Simulation summary

MgC2 (P4_2/mnm), Ba incorporated on the Mg sublattice (Ba_Mg), 1 in 8 / DFT-PBEsol / ΔE_sub 0.97 eV
In5Cu2Sr (C2/m), (010) surface plane, 7.8 Å film / HSE12 (remark: doubtful: it includes the strain energy of another functional's geometry) / specific surface energy 0.84 J m⁻²
AlPt2Co (P4/mmm), Cd incorporated on the Al sublattice (Cd_Al), 1 in 8 / DFT-PBEsol / ΔE_sub 2.21 eV
Sr2PoS (P4/mmm) / DFT-HSE06 / incompressibility 38 GPa
TiNaCs2F6 (Fm-3m), (110) surface plane, 6.2 Å film / DFT (LDA) (remark: doubtful: it includes the strain energy of another functional's geometry) / specific surface energy 0.52 J m⁻²
HfZr3O (R-3m), N substituting for O, 1 in 7 / DFT-PBEsol / density of states N(E) averaged over approximately E_F ± 0.4 eV 0.811 states/eV per atom
Zr2CoGa3 (P63/mmc), (10-10) surface, 4.5 Å film / DFT-HSE06 (remark: doubtful: it includes the strain energy of another functional's geometry) / specific surface energy 1.33 J m⁻²
In2GaPSb2 (I-4m2), (100) surface, 8.7 Å film / mBEEF (remark: doubtful: it includes the strain energy of another functional's geometry) / specific surface energy 0.48 J m⁻²
Fe5Si (P-3m1) / DFT-PBEsol / largest local magnetic moment (spin contribution) 2.374 μ_B
MoScO2 (R-3m), (11-20) surface plane, 4.5 Å film / r2SCAN+rVV10 (remark: doubtful: a missing or small moment may come from starting with too little spin, or none) / density of states N(E) averaged over approximately E_F ± 0.2 eV 0.457 states/eV per atom
Cd6S4SeTe (R3), Al incorporated on the Cd sublattice (Al_Cd) (next to 3 S and 1 Se), 1 in 12 / DFT-r2SCAN / a 7.380 Å / c-axis length 20.77 Å / avg. dopant–NN distance (4 neighbors) 2.344 Å / ΔV/V (per-atom volumes) -0.754 %
Ir7Ru9 (P3m1), Ag incorporated on the Ru sublattice (Ag_Ru) (site 1 of 9), 11.1% Ag / BEEF-vdW / density of states N(E) averaged over approximately E_F ± 0.4 eV 0.978 states/eV per atom
SnCu6O8 (Fm-3m), neutral Cu vacancy (V_Cu), 30-atom cell, from the pure elements / PBEsol+D3(BJ) (remark: doubtful: it includes the strain energy of another functional's geometry) / formation energy 1.57 eV
PbLa2I2 (P-3m1), sheet, 1 layer / r2SCAN+rVV10 / E_vac − E_VBM 4.54 eV
β-MoB2, Pd incorporated on the Mo sublattice (Pd_Mo), 12.5% Pd / r2SCAN+SOC / density of states N(E) averaged over approximately E_F ± 0.4 eV 0.350 states/eV per atom
Ir2Si (Pnma), (001) surface plane, 15.3 Å film / DFT-r2SCAN / specific surface energy 2.16 J m⁻²
Ga4Al4NP7 (P1), Cd substituting for Ga (site 1 of 4), 1 in 8 / r2SCAN+D4 (remark: doubtful: the moment doesn't fit the electron count, so bands are partly filled on this k-mesh) / net spin magnetization integrated over the cell 0.556 μ_B / largest local magnetic moment (spin contribution) 0.122 μ_B
Al2Ru3Mo (P4/mmm) / DFT-r2SCAN / cell volume per atom 13.8 Å^3/atom
ilmenite-type MnNaCl3 / DFT-PBEsol / cell volume per atom 22.7 Å^3/atom; vs measured: volume = 23.36 Å³/atom (diffraction)
RhGa8Se7 (C2/m), close pair / r2SCAN+D3(BJ) / minimum distance between the two rhodium atoms 3.056 Å
BeLiN (P2_1/c), (001) surface plane, 9.4 Å film / DFT-PBEsol / computed E_g^dir 1.765 eV
CoNbP (P31m), neutral Nb vacancy (V_Nb), 27-atom cell / MS-PBEl / density of states N(E) averaged over approximately E_F ± 0.4 eV 0.728 states/eV per atom
W5Ti2 (Fmmm), Zr incorporated on the Ti sublattice (Zr_Ti), 12.5% Zr / vdW-DF-C09 / density of states N(E) averaged over approximately E_F ± 0.4 eV 0.845 states/eV per atom
VTa8 (I4/mmm) / SG4 / density of states N(E) averaged over approximately E_F ± 0.4 eV 1.421 states/eV per atom
Ir4WMo3Zr4Hf4 (P-43m) / PET-MAD-S 1.6 (machine-learned potential) / polycrystalline shear wave velocity 2.257 km/s / elastic-constant Debye temperature T_D 287.9 K
YLiS2 (I4_1/amd), neutral Y antisite on the Li site (Y_Li), 32-atom cell, from the pure elements / DFT-r2SCAN (remark: doubtful) / formation energy -0.67 eV
ZnNiHfMg (F-43m) / DFT-PBEsol / density of states N(E) averaged over approximately E_F ± 0.4 eV 0.524 states/eV per atom
AgPtRu2 (R3m), (11-20) surface plane, 6.8 Å film / r2SCAN+SOC (remark: doubtful: it includes the strain energy of another functional's geometry) / specific surface energy 2.24 J m⁻²
AlInCl6 (C2) / rVV10 / effective mass of electrons 0.69 m_e
Ta2Se3Te (P-6m2), Cl incorporated on the Se sublattice (Cl_Se) (site 3 of 3), 1 in 18 / SOGGA / density of states N(E) averaged over approximately E_F ± 0.4 eV 0.722 states/eV per atom
stannite ZnCu2GeSe4 (I-42m), Cr incorporated on the Cu sublattice (Cr_Cu), 1 in 8 / DFT-PBEsol (remark: doubtful: the moment doesn't fit the electron count, so bands are partly filled on this k-mesh) / net spin magnetization integrated over the cell 4.63 μ_B / largest local magnetic moment (spin contribution) 3.356 μ_B
Ag4Ca3Sr (Pmm2), neutral Sr antisite on the Ca site (Sr_Ca) (site 3 of 3), 32-atom cell, from the pure elements / r2SCAN+SOC (remark: doubtful: it includes the strain energy of another functional's geometry) / formation energy 0.07 eV